Computed values

Compound	Space group	System	Method	Remark	Result	measured
Hf2Si3C5	Cm	Ta substituting for Hf (site 1 of 2), 1 in 6	LAK	doubtful: it includes the strain energy of another functional's geometry	substitution energy E$_{sub}$ 0.61 eV	-
GeSiN2O	P21	(100) surface, 9.6 Å film	PBEsol	-	ionisation energy 6.80 eV	-
GeSiN2S	Cm	-	PBE	-	ρ 3.530 g/cc; average nearest-neighbor distance ⟨d$_{NN}$⟩ 1.848 Å; cell length a 5.692 Å; unit-cell edge length b 10.55 Å; cell length c 5.038 Å; conventional unit-cell parameter β 90.09 degrees	-
Bi5SbSe9	-	sheet	PBEsol	-	CBM depth below vacuum 5.09 eV	-
(010) AlInCu$_2$O$_4$ surface	#12	6.0 Å thick	LDA	-	CBM depth below vacuum 4.47 eV	-
Ti$_3$CN$_2$	#164	-	LDA	doubtful: it includes the strain energy of another functional's geometry	ΔE$_f$ -1.84 eV per atom	-
(11-20) AlGa$_2$As$_3$ surface	#156	8.1 Å thick	MS2	-	theoretical minimum direct band gap 1.636 eV	-
(110) cubic TiC surface	-	9.1 Å thick	WC	doubtful: it includes the strain energy of another functional's geometry	surface energy σ 3.95 J/m²	TiC (Fm-3m): mean surface energy = 1.19 J/m² (polycrystal)
(110) SnHgTi$_2$ surface	#47	4.8 Å thick	PBEsol	-	electronic DOS in a window of about ±0.2 eV centered on the Fermi energy 1.289 states/eV per atom	-
TiZrN$_2$	#59	-	WC	doubtful: it includes the strain energy of another functional's geometry	ΔE$_f$ -1.89 eV per atom	-
LaSr$_3$Si$_8$	#155	As$_{\mathrm{Si}}$ (site 1 of 2), on 1 of 16 sublattice sites	r2SCAN+SOC	-	electronic DOS in a window of about ±0.4 eV centered on the Fermi energy 0.318 states/eV per atom	-
SnSi$_4$C$_3$Ge$_2$	#8	Ga$_{\mathrm{Si}}$ (site 4 of 4), on 1 of 12 sublattice sites	PBEsol	-	substitution energy E$_{sub}$ 0.19 eV	-
HfTi	C2/m	-	PET-MAD-S 1.6 (machine-learned potential)	-	volume 20.1 Å^3/atom	-
(010) AlCo surface	#12	3.9 Å thick	PBE	-	net spin moment 0.55 μB per atom	-
CuSe2	Pnnm	-	PBEsol	-	volume 18.9 Å^3/atom	volume = 19.43 Å³/atom (diffraction)
Ti2AgCu	P4mm	(110) surface, 8.9 Å film	PBEsol	-	electronic DOS in a window of about ±0.2 eV centered on the Fermi energy 0.869 states/eV per atom	-
GeCSi$_6$	#6	-	PBE	-	ρ 2.933 g/cc; average nearest-neighbor distance ⟨d$_{NN}$⟩ 2.161 Å; cell length a 6.092 Å; unit-cell edge length b 3.658 Å; cell length c 6.433 Å; conventional unit-cell parameter β 90.46 degrees	-
monoclinic CoAs$_2$	-	-	PBE	doubtful: it includes the strain energy of another functional's geometry	ΔE$_f$ -0.31 eV per atom	formation enthalpy = -92.1 kJ/mol, or -0.318 eV/atom
(11-20) SnSiGe$_2$ surface	#160	d$_{slab}$ = 6.2 Å, hydrogen termination	PBE+D3	-	theoretical minimum direct band gap 1.436 eV	-
Cd$_2$MgS$_2$Se	#8	P$_{\mathrm{S}}$ (next to 3 Cd and 1 Mg), -2.4% biaxial strain in the (11-20) plane (indexed on the ordered cell), 1 in 8	PBEsol	-	cell length a 7.006 Å; unit-cell edge length b 4.260 Å; cell length c 9.888 Å; doped-site bond distance d$_{avg}$, averaged over the 4 nearest neighbours 2.473 Å; change in average atomic volume 0.252 %	-
(001) fcc Ni surface	-	3.5 Å thick	PBE	-	net spin moment 0.68 μB per atom	-
AlMoSi	#153	Zn$_{\mathrm{Al}}$, on 1 of 9 sublattice sites	PET-OMat-S (machine-learned potential)	-	substitution energy E$_{sub}$ 1.10 eV	-
PtBiTe	P213	(001) surface, 13.5 Å film	PBE	-	work function φ 4.29 eV	-
K4IrO4	I4/m	neutral Ir interstitial, 36-atom cell	LDA	-	M$_{tot}$ per cell 9 μB; highest spin moment of any atom 1.508 μB	-